Crystal, Space group, System, Functional, Volume [Å3/atom], measured
monoclinic Na2CuF4, #14, -, PBE, 13, volume = 12.26 Å³/atom (diffraction)
C40 vanadium disilicide, -, -4.5% biaxial strain in the (10-10) plane, PET-OMat-S (machine-learned potential), 12, unstrained VSi2 (P6422): volume = 12.82 Å³/atom (diffraction)
triclinic YInSiGeO7, #1, -, r2SCAN, 13, -
trigonal HfZrSnSe6, #156, -, PBE, 26, -
tetragonal SnZnO2, #99, -, LDA, 16, -
Ga3AlP4, Cm, +1% biaxial strain in the (010) plane, PBEsol, 20, -
CsCl-type TaMo, -, +1.5% biaxial strain in the (111) plane, PBE, 17, -
trigonal Co2Pd, #164, -, MEAM (force field), 12, -
HfZrO4, Pc, at 4 GPa, PET-OMAD-S (machine-learned potential), 11, -
SnGe3O8, Cmmm, -3% uniaxial strain along [001], PBE, 10, -
orthorhombic Fe2CoCu, #47, -, MACE-MPA-0 (machine-learned potential), 12, -
Sr3VCrO6, C2/c, -, PBE+U, 14, -
zinc blende SnGe, -, -, PBEsol, 29, -
monoclinic Bi4AsO4I, #12, +0.75% uniaxial strain along [001], PBEsol, 20, -
α-zirconium monosilicide, -, -, PBEsol, 17, volume = 17.41 Å³/atom (diffraction)
cubic neodymium iridate, #227, +4.5% biaxial strain in the (001) plane, SevenNet-l3i5 (machine-learned potential), 14, -
monoclinic Mg3CdZn4O8, #6, -2% uniaxial strain along [001], SevenNet-l3i5 (machine-learned potential), 13, -
K4ZnP2, R-3m, -0.5% biaxial strain in the (0001) plane, revPBE, 35, unstrained K4ZnP2 (R-3m): volume = 34.53 Å³/atom (diffraction)
h-boron nitride, -, at 2 GPa, r2SCAN+rVV10, 8, BN (P63/mmc) at ambient pressure: volume = 9.04 Å³/atom (diffraction)
4H-ZnS, P63mc, +3% biaxial strain in the (0001) plane, PBE, 21, "unstrained ZnS (4-layer polytype, P63mc): volume = 19.81 Å³/atom (diffraction)"
tetragonal Pb2SnTiO6, #99, -, PET-MAD-S 1.6 (machine-learned potential), 13, -
monoclinic Al3B5N8, #6, -, PBE+D3(BJ), 10, -
rhombohedral InAlSb2, #160, -0.75% biaxial strain in the (0001) plane, MACE-MPA-0 (machine-learned potential), 33, -
rhombohedral InGaN2, #160, -, PBE, 14, -